Computed values

the lithium rhodium antimonide LiRh2Sb [Fm-3m, cubic] was studied in r2SCAN+rVV10, where its K_0 equals 172 GPa.
Within r2SCAN, Tc2Co [Cmcm] is found to have a K_0 of 254 GPa.
Ge3P4 [P-43m] was studied in r2SCAN, where its K_0 equals 64 GPa.
the bismuth tantalum oxide BiTaO4 [I4_1/amd, tetragonal] was studied in r2SCAN+rVV10, where its K_0 equals 131 GPa.
Within r2SCAN, CaMgPd [Pnma] is found to have a K_0 of 55 GPa.
Within r2SCAN, L12 Mn3Ge [Pm-3m] is found to have a K_0 of 84 GPa. In the lab, Mn3Ge (hexagonal kagome, antiferromagnetic, P63/mmc) shows a bulk modulus of 65.9 GPa (single crystal, 300 K, resonant ultrasound spectroscopy).
Within r2SCAN+rVV10, intermetallic Sr2Pd [Pnma, orthorhombic] is found to have a K_0 of 31 GPa.
intermetallic KSn [I4_1/acd, tetragonal] was studied in r2SCAN, where its K_0 equals 15 GPa.
Within r2SCAN+rVV10, Hg4S3Te [R3m, rhombohedral] is found to have a K_0 of 54 GPa.
intermetallic SrLa8Co4 [I4/m, tetragonal] was studied in r2SCAN, where its K_0 equals 29 GPa.
Within r2SCAN+U, FePO4·H2O [C2/c] is found to have a K_0 of 74 GPa.
Within r2SCAN+D4, HfS2Br2 [C2/m] is found to have a K_0 of 21 GPa.
Na2SiTe4Zn [I-42m, tetragonal] was studied in r2SCAN, where its K_0 equals 24 GPa.
CoCu2O5Si [C2/c, monoclinic] was studied in r2SCAN+U, where its K_0 equals 133 GPa.
the thallium manganese sulfide Tl2Mn3S6 [C2/m, monoclinic] was studied in r2SCAN, where its K_0 equals 45 GPa.
the titanium niobium carbide TiNb3C4 [Cmmm, orthorhombic] was studied in r2SCAN, where its K_0 equals 300 GPa.
the lithium calcium antimonide LiCa3Sb [Cmcm, orthorhombic] was studied in r2SCAN, where its K_0 equals 28 GPa.
Within r2SCAN+rVV10, Bi5Li3O24P6 [P1, triclinic] is found to have a K_0 of 59 GPa.
In4S8Sb [F-43m, cubic] was studied in r2SCAN, where its K_0 equals 49 GPa.
Within r2SCAN+rVV10, InNbO4 [P2/c] is found to have a K_0 of 185 GPa. In the lab, it shows a bulk modulus of 179 GPa (powder, synchrotron X-ray diffraction under pressure).
Tl2Hg5Te8 [I-4m2] was studied in r2SCAN+rVV10, where its K_0 equals 33 GPa.
Within r2SCAN, Al8GeO14 [Pmc2_1, orthorhombic] is found to have a K_0 of 137 GPa.
Within r2SCAN, 2H-BaNiO3 [P63/mmc] is found to have a K_0 of 99 GPa.
Within r2SCAN, B2 FeRh is found to have a K_0 of 216 GPa.
Within r2SCAN, the chromium oxide Cr6O11 [P-1, triclinic] is found to have a K_0 of 231 GPa.
Ca2Al2O5 [Ima2] was studied in r2SCAN+rVV10, where its K_0 equals 159 GPa.
Within r2SCAN+rVV10, BaRh [Cmcm] is found to have a K_0 of 42 GPa.
ScZrAs2 [I41/amd] was studied in r2SCAN, where its K_0 equals 110 GPa.
the titanium vanadium carbide Ti3VC4 [R-3m, rhombohedral] was studied in r2SCAN, where its K_0 equals 278 GPa.
Within r2SCAN, the lutetium hafnium nitride LuHf4N5 [R-3m, rhombohedral] is found to have a K_0 of 263 GPa.
Ag2Cu2O3 [I41/amd] was studied in r2SCAN+U, where its K_0 equals 125 GPa.
intermetallic Sc2ZrCo [Cmcm, orthorhombic] was studied in r2SCAN, where its K_0 equals 78 GPa.